First-principles data

HfCu3CsSe4 in P-43m by DFT-PBE (remark: doubtful: it includes the strain energy of another functional's geometry) → formation enthalpy -0.5 eV per atom
BiSbSe2Te, isolated sheet by DFT (LDA) → lowest zone-center optical phonon frequency (negative if imaginary) 48.85 1/cm
Hg6S5Te in P3m1 by MACE-MPA-0 (machine-learned potential) → lowest zone-center optical phonon frequency (negative if imaginary) 15.76 1/cm
Ga3In2AlAs6 in Cm, [001]–[010] shear strain: +2.4% by DFT-PBE → E_strained − E_unstrained 1.616 meV/atom, shear stress 0.855 GPa
Sc2Cr2Fe2O9 in Pbam by DFT-r2SCAN → magnetic moment per atom 0.0 Bohr magnetons per atom
2H-Si0.5Ge0.5, biaxially strained by +2.4% in the (11-20) plane by GFN1-xTB (tight binding) (remark: without LO-TO splitting) → maximum zone-center phonon frequency (no LO-TO splitting) 321 1/cm; vs lab value: Si0.5Ge0.5 (diamond-type random alloy, Fd-3m): highest zone-centre phonon = 490 cm⁻¹ (film, 300 K, Raman scattering)
SbI3Cl8 in P-1, -0.5% uniaxial strain along [100] by PBE+D3(BJ) → theoretical bandgap 0.9 eV
Al3Ga3N4As2 in Amm2, at 10 GPa by PET-OMAD-S (machine-learned potential) → cell volume per atom 13 Å^3/atom
V3ZrO8 in C2/m by DFT-PBEsol → density of electronic states g(E) within roughly 0.4 eV on either side of the Fermi level 0.532 states/eV per atom, spin polarisation in the vicinity of the Fermi level 88.64 %, largest local magnetic moment (spin contribution) 1.044 μB
tetragonal silver gallium sulfide, at 1 gigapascals by DFT (LDA) → cell volume per atom 20 Å^3/atom; vs lab value: AgGaS2 (I-42d) at ambient pressure: volume = 21.30 Å³/atom (diffraction)
Al3P2As in Imm2 by DFT (LDA) → compression modulus 84 GPa
Ga2GeSiO7 in Cm by MACE-MPA-0 (machine-learned potential) (remark: without LO-TO splitting) → maximum zone-center phonon frequency (no LO-TO splitting) 1000 1/cm
ordered Ga0.75In0.25N in P3m1 by PET-MAD-S 1.6+D3(BJ) (machine-learned potential) → cell volume per atom 12 Å^3/atom
YInN2 in P-3m1, at 2 GPa by DFT-PBEsol → theoretical bandgap 0.7 eV
MoTiS2Se2 in P3m1 by rev-vdW-DF2 → cell volume per atom 19 Å^3/atom
GeSi2O6 in C2, under biaxial strain of +3% in the (001) plane, other dimensions fixed by DFT-PBEsol (remark: doubtful) → mh* (harmonic average over directions) 3.528 m_e